DFT results

PET-MAD-S 1.6 (machine-learned potential) gives In2Ga2BAlAs6 (Cm) a volume of 22.8 Å3/atom. PBE gives ZnSiSe3 (R3c) a volume of 20.9 Å3/atom. Experiment gives RbAgHfTe3 (P21/m) a volume of 31.51 Å³/atom (diffraction). PBEsol predicts that RbAgHfTe3 (P2_1/m) has a volume of 31.3 Å3/atom. SevenNet-0 (machine-learned potential) predicts that ordered SrZr0.5Ti0.5O3 (P4/mmm) has a volume of 13.5 Å3/atom. r2SCAN predicts that Hg3Zn2Te5 (Imm2) has a volume of 32.6 Å3/atom. SevenNet-l3i5 (machine-learned potential) gives InGaNSb (R3m) a volume of 22.5 Å3/atom. As measured, BaTiO3 (Pm-3m) has a volume of 12.87 Å³/atom (diffraction). PBE predicts that cubic BaTiO3 (Pm-3m) has a volume of 13.1 Å3/atom. LDA gives Ti5VN6 (C2/m) a volume of 8.9 Å3/atom. PET-OMat-S (machine-learned potential) gives Cd4HgTe5 (Imm2) a volume of 36.5 Å3/atom. In experiments on GaS (P63/mmc), the volume is 21.57 Å³/atom (diffraction). LDA predicts that gallium(II) sulfide (P-6m2) has a volume of 20.5 Å3/atom. MACE-MPA-0 (machine-learned potential) predicts that Mg3ZnHg2O6 (C2) has a volume of 14.1 Å3/atom. LDA gives Sn2PbSi5 (Pm) a volume of 24.6 Å3/atom. PBEsol gives ScZrCu2 (P4/mmm) a volume of 16.6 Å3/atom. SevenNet-l3i5 (machine-learned potential) gives Ga5Sb4Bi (R3m) a volume of 30.3 Å3/atom. PBE predicts that Zr4CN3 (Pm-3m) has a volume of 12.4 Å3/atom. PW91 gives Cs2PdHgI3Cl3 (Fmm2) a volume of 38.1 Å3/atom. SevenNet-l3i5 (machine-learned potential) gives MgSc2Al (Fm-3m) a volume of 21.0 Å3/atom. r2SCAN predicts that Cd2SeTe (P3m1) has a volume of 32.0 Å3/atom. PBE predicts that Ga3As2Sb (P3m1) has a volume of 26.0 Å3/atom. MACE-MPA-0 (machine-learned potential) gives ordered Hf0.75Ti0.25O2 (Immm) a volume of 12.2 Å3/atom. PBE predicts that Li2TaNbO6 (Amm2) has a volume of 14.4 Å3/atom. PBEsol gives MgSnSb2 (R3m) a volume of 34.3 Å3/atom. PBEsol predicts that ordered Al0.25In0.5Ga0.25N (P-42m) has a volume of 13.0 Å3/atom. In the lab, InGaO3 (P63/mmc) shows a volume of 11.42 Å³/atom (diffraction). PBEsol predicts that InGaO3 (R-3) has a volume of 11.2 Å3/atom.